DFT results

| compound | symmetry | system | theory | remark | result | experimental value |
|---|---|---|---|---|---|---|
| trigonal AuHf3Zn2 | P-3m1 | - | PBEsol | - | D_calc 13.23 g/cm^3; mean NN distance 2.839 angstrom; lattice constant a 4.671 angstrom; c-axis length 5.733 angstrom; avg. NN distance at the Hf site (14 neighbors) 3.052 angstrom | - |
| cubic BCr4Pd2 | Fd-3m | - | PBE | - | largest local spin magnetic moment μ_spin 2.350 μ_B | - |
| rhombohedral Li2O6SbTa | R3 | - | MACE-MPA-0 (machine-learned potential) | - | bulk modulus 123 GPa | - |
| rhombohedral Li2NbO6Ta | R3 | at 2 GPa | PBE | - | V/N 11 A^3/atom | - |
| monoclinic CdIMnP | Cm | - | LDA | - | magnetic moment 0.0 μ_B/atom | - |
| monoclinic Si2Sn | C2/m | - | PBEsol | - | calculated electronic band gap 0.0 eV | - |
| monoclinic Mo3NbW2 | C2/m | +1.6% biaxial strain in the (001) plane, other dimensions held | LDA | doubtful | total energy per atom referenced to zero strain 14.73 meV per atom | - |
| Ga2NSb | P-4m2 | - | optB88-vdW | without LO-TO splitting | top zone-centre optical mode 398 cm⁻¹ | - |
| tetragonal hydrogen | I4/mmm | - | rev-vdW-DF2 | - | calculated electronic band gap 8.8 eV | H2 (solid, P63/mmc): band gap 15.0 eV (solid molecular hydrogen) |
| monoclinic Li4Mn3O8Sc | C2/m | - | r2SCAN | - | magnetic moment 0.2 μ_B/atom | - |
| hexagonal vanadium(II) selenide | P6_3mc | - | PBEsol | - | magnetic moment 1.5 μ_B/atom | - |
| BaMnPBi | I4/mmm | - | PBEsol | - | V/N 26 A^3/atom | - |
| monoclinic LiNaO4Ti2 | C2/m | -1% biaxial strain in the (001) plane | PBEsol | - | d_max from O to its first coordination shell 2.254 angstrom; perpendicular strain ε_⊥ along the (001) normal 0.467 % | - |
| BaTaO3 | Pm-3m | +3% biaxial strain in the (111) plane | PET-OMAD-S (machine-learned potential) | - | total energy per atom referenced to zero strain 21.36 meV per atom; average in-plane normal stress (+ tensile, − compressive) 8.036 GPa | - |
| tetragonal HfN2Zr | P4/mmm | on the lattice of ZrTiN2 | PBEsol | - | Debye temperature from elastic wave velocities 627.6 K | - |
| orthorhombic CdSSeZn | Pmm2 | - | PBE | - | V/N 25 A^3/atom | - |
| rhombohedral Hf3N5Zr2 | R-3m | -1.5% biaxial strain in the (0001) plane | MACE-MPA-0 (machine-learned potential) | - | total energy per atom referenced to zero strain 7.199 meV per atom; average in-plane normal stress (+ tensile, − compressive) -6.578 GPa | - |
| trigonal CrN3TiV | P-3m1 | - | PET-OMat-S (machine-learned potential) | - | lowest zone-center optical phonon frequency (negative if imaginary) 99.98 cm⁻¹ | - |
| KLaHf2O6 | P4/mmm | - | PBEsol | - | lowest zone-center optical phonon frequency (negative if imaginary) -58.57 cm⁻¹ | - |
| Hf2NbO6 | P-3m1 | - | PBEsol | - | mean density of states in a window of roughly ±0.2 eV centred on E_F 0.689 states/eV per atom | - |
| hexagonal germanium disulphide | P6_222 | - | PBEsol | - | V/N 29 A^3/atom | GeS2 (I-42d): volume 22.88 Å³/atom (diffraction) |
| tetragonal manganese(IV) oxide | P4_2nm | -0.5% uniaxial strain along [110] | r2SCAN | - | ⟨ε_⊥⟩ 0.079 % | - |
| orthorhombic Si3Ta2V3 | Ibam | - | PBE | - | lattice constant a 9.643 angstrom; lattice parameter b 9.747 angstrom; c-axis length 4.871 angstrom | - |
| SrCr3O7 | Pmmn | - | r2SCAN | - | largest local spin magnetic moment μ_spin 2.300 μ_B | - |
| tetragonal AlInMnNi | P4/mmm | +3% biaxial strain in the (001) plane, other dimensions held | PBE | - | mean NN distance 2.665 angstrom; smallest first-neighbour distance of manganese 2.683 angstrom; d_max from Mn to its first coordination shell 3.053 angstrom | - |
| As4I3P3 | - | two-dimensional structure, +4% biaxial strain in its plane | PBEsol+D3 | doubtful | ionization energy 5.5 eV | - |
| orthorhombic NiPdSi2 | Pmc2_1 | - | PBEsol | - | D_calc 6.977 g/cm^3; mean NN distance 2.327 angstrom; lattice constant a 3.347 angstrom; lattice parameter b 5.847 angstrom; c-axis length 5.383 angstrom; avg. NN distance at the Pd site (6 neighbors) 2.496 angstrom | - |
| orthorhombic O4SnTi | Pnc2 | -1.6% uniaxial strain along [010] | PBE | - | effective mass of electrons 1.10 m_0 | - |
| rhombohedral NiPtSi4 | R-3m | at 2 GPa | rev-vdW-DF2 | - | mean density of states in a window of roughly ±0.2 eV centred on E_F 0.316 states/eV per atom | - |
| tetragonal CuGa | P4/mmm | - | PBEsol+D3(BJ) | - | V/N 13 A^3/atom | - |
| rhombohedral SSeSn2 | R-3m | -3% biaxial strain in the (10-10) plane | LDA | - | V/N 24 A^3/atom | - |
| Zn3PAs | Cmme | at 4 GPa | r2SCAN | - | d_max from P to its first coordination shell 2.418 angstrom; volume change -4.728 % | - |